{"compound": "beta-Si3N4", "space_group": "P63/m", "system": "(0001) surface, 7.3 Å film", "method": "SCAN", "ionisation energy [eV]": 6.0}
{"compound": "FeCo3", "space_group": "C2/c", "method": "DFT (PBEsol)", "E_form [eV per atom]": 0.0}
{"compound": "WZ indium arsenide", "method": "r2SCAN meta-GGA", "volume [Å³/atom]": 29, "observed": "InAs (F-43m): volume = 27.79 Å³/atom (diffraction)"}
{"compound": "Al6Sb2PAs3", "space_group": "Cm", "method": "r2SCAN meta-GGA", "remark": "doubtful: it includes the strain energy of another functional's geometry", "alloy formation enthalpy from the R3m parent compounds Al2PAs and Al2SbAs [meV per atom]": 1.135}
{"compound": "In2SeS", "space_group": "P3m1", "system": "sheet, 3 layers", "method": "PBE+D3(BJ)", "remark": "doubtful", "ionisation energy [eV]": 5.8}
{"compound": "KTaO3", "space_group": "R3m", "method": "DFT (PBE)", "remark": "doubtful", "calculated energy band gap [eV]": 2.2, "observed": "KTaO3 (perovskite): band gap = 3.5 eV (indirect)"}
{"compound": "CdSiP2", "system": "(11-20) film, about 8 Å thick (on the ordered crystal's own axes), with As for the outermost P", "method": "DFT (PBEsol)", "electron affinity (EA) [eV]": 4.6}
{"compound": "r-Al2Ti", "system": "molybdenum substituting for titanium (Mo_Ti), 1 in every 8 substituted", "method": "DFT (PBEsol)", "substitution energy [eV]": 0.8}
{"compound": "L1₀-ordered AuAg", "method": "MACE-MPA-0 (machine-learned potential)", "Hill-averaged shear modulus GH [GPa]": 26.34, "modulus of elasticity (Hill average) [GPa]": 72.81, "alloy formation energy referenced to the Fm-3m phases of silver and gold [meV per atom]": -56.11}
{"compound": "Nb2AsP(010) slab", "space_group": "No. 44", "system": "5.1 Å thick film", "method": "PET-MAD-S 1.6 (machine-learned potential)", "surface energy [J/m²]": 2.6}
{"compound": "fluorite-type Sn2Pt", "method": "DFT-LDA", "calculated energy band gap [eV]": 0.0}
{"compound": "In2Sc3YN6", "space_group": "No. 12", "method": "DFT-LDA", "remark": "doubtful: it includes the strain energy of another functional's geometry", "E_form [eV per atom]": -1.4}